Calculated properties

| Formula | Space group | System | measured | Method | Remark | Result |
|---|---|---|---|---|---|---|
| TiMoSiGe | P-6m2 | 4 + 4 superlattice | - | r2SCAN meta-GGA | - | formation energy -0.27 eV per atom |
| wurtzite CdS | - | - | hole mass = 0.8 m_e (300 K) | r2SCAN meta-GGA | - | hole mass (harmonic mean over directions) 0.423 m_e |
| Ga2 S1 Se1 | - | nanosheet, double layer, 180° relative rotation, S facing a hollow of the other layer | - | HSE06@PBE | - | theoretical smallest direct gap 2.518 eV |
| K1 Na1 Nb1 O6 Ta1 | R3 | 1/1 SL | - | DFT (PBE) | - | theoretical band gap 2.27 eV |
| Al1 Co1 Cu1 | P3m1 | - | - | DFT (PBEsol) | - | theoretical band gap 0.00 eV |
| Se1 Te2 Y2 | - | nanosheet, bilayer, parallel stacking, Te over Te | - | HSE06 hybrid DFT | - | theoretical band gap 1.27 eV |
| Pt1 S1 Se1 | - | nanosheet, two monolayers stacked with a 180° twist, selenium above sulfur | - | DFT-LDA | doubtful | electron affinity 5.49 eV |
| ZnIn2S4 | - | sheet, two layers, turned 180°, S over a deeper S | - | r²SCAN+D3(BJ) | doubtful | density of states within about 0.2 eV of the Fermi level 0.130 states/eV per atom |
| rutile GeO2 | P42/mnm | - | volume = 9.22 Å³/atom (diffraction) | SevenNet-0 (machine-learned potential) | - | volume 9.7 Å³ per atom |
| O4 Ti1 V1 | Pnc2 | - | - | HSEsol | - | net magnetic moment 0.17 μB per atom |
| C1 N1 Nb1 Zr1 | Pmmm | 3/3 SL | - | DFT (PBE) | - | theoretical band gap 0.00 eV |
| Mo1 S2 | - | nanosheet | - | DFT (PBE) | - | ionization potential 5.92 eV |
| Ni2MnFe | P-6m2 | 4 + 4 superlattice | - | DFT (PBEsol) | - | density 9.042 g/cm³; mean distance to the nearest neighbour 2.444 Å; lattice constant a 2.451 Å; lattice constant c 32.21 Å; mean distance from Fe to its 12 nearest neighbours 2.466 Å; mean distance from Mn to its 12 nearest neighbours 2.446 Å |
| Cl4 Hf1 | P2/c | - | formation enthalpy = -991 kJ/mol | PBE+D3(BJ) | - | formation energy -1.95 eV per atom |
| Ba1 Li4 Na1 Si2 | Pmm2 | 1/1 SL | - | DFT (PBE) | - | density 2.217 g/cm³; mean distance to the nearest neighbour 2.801 Å; lattice constant a 4.537 Å; lattice constant b 6.410 Å; lattice constant c 6.290 Å; mean distance from Ba to its 12 nearest neighbours 3.478 Å |
| Sb2Te3 | - | sheet, two layers, turned 180°, Te over Sb | - | MACE-MPA-0+D3(BJ) (machine-learned potential) | - | binding energy of the two layers 0.475 J/m² |